Computed values

According to PET-OMAD-S (machine-learned potential), ZnCdSeTe in P3m1 (under uniaxial strain of +1.6% in the [11-20] direction) (remark: without LO-TO splitting) has a highest optical phonon frequency at Γ of 183 cm^-1.
According to MACE-MPA-0 (machine-learned potential), Ti2KCP in P4mm (-0.75% (110) biaxial strain) (remark: without LO-TO splitting) has a highest optical phonon frequency at Γ of 421 cm^-1.
According to PET-OMat-S+D3(BJ) (machine-learned potential), AsTaBr8 in P2/m (in the unit cell of SbTaBr8) (remark: without LO-TO splitting) has a highest optical phonon frequency at Γ of 248 cm^-1.
According to DFT (PBE), TlCuO (thallium copper oxide) in Cmme (remark: without LO-TO splitting) has a highest optical phonon frequency at Γ of 680 cm^-1.
According to PET-OMAD-S (machine-learned potential), ZrWO5 (zirconium tungsten oxide) in I4mm (remark: without LO-TO splitting) has a highest optical phonon frequency at Γ of 1003 cm^-1.
According to SevenNet-0+D3(BJ) (machine-learned potential), CSiO4 in P-6m2 (remark: without LO-TO splitting) has a highest optical phonon frequency at Γ of 1272 cm^-1.
According to DFT (PBEsol), InAlSb2 (indium aluminum antimonide) in R3m (+1.5% equibiaxial strain in (0001), other strain components zero) (remark: without LO-TO splitting) has a highest optical phonon frequency at Γ of 300 cm^-1.
At the PET-OMat-S (machine-learned potential) level, SnPbSSe in Pmm2 (remark: without LO-TO splitting) shows a highest optical phonon frequency at Γ of 157 cm^-1.
According to PET-MAD-S 1.6 (machine-learned potential), BaHg2P2 (barium mercury phosphide) in I4/mmm (remark: without LO-TO splitting) has a highest optical phonon frequency at Γ of 473 cm^-1.
At the DFT (PBEsol) level, RuPdZnPb intermetallic in P4mm (-1.6% (001) biaxial strain) (remark: without LO-TO splitting) shows a highest optical phonon frequency at Γ of 191 cm^-1.
According to EAM (force field), Ta3Ni4 intermetallic in R-3 (remark: without LO-TO splitting) has a highest optical phonon frequency at Γ of 283 cm^-1.
According to GFN1-xTB (tight binding), V4CN3 in Pmmm (remark: without LO-TO splitting) has a highest optical phonon frequency at Γ of 512 cm^-1.
According to SevenNet-0 (machine-learned potential), CdSiCS in P3m1 (under uniaxial strain of -0.5% in the [0001] direction) (remark: without LO-TO splitting) has a highest optical phonon frequency at Γ of 673 cm^-1.
At the SevenNet-0+D3(BJ) (machine-learned potential) level, GaAlAs2 (gallium aluminum arsenide) in P3m1 (-2% (0001) biaxial strain) (remark: without LO-TO splitting) shows a highest optical phonon frequency at Γ of 313 cm^-1.
According to GFN1-xTB (tight binding), WS2 in P63/mmc (-1% uniaxial strain along [11-20]) (remark: without LO-TO splitting) has a highest optical phonon frequency at Γ of 452 cm^-1. In experiments on unstrained WS2 (P63/mmc), the highest zone-centre phonon is 438.3 cm⁻¹ (powder, 300 K, infrared reflectance).
According to PET-OMat-S (machine-learned potential), ZrTiNb2Si4 (zirconium titanium niobium silicide) in Pmm2 (remark: without LO-TO splitting) has a highest optical phonon frequency at Γ of 389 cm^-1.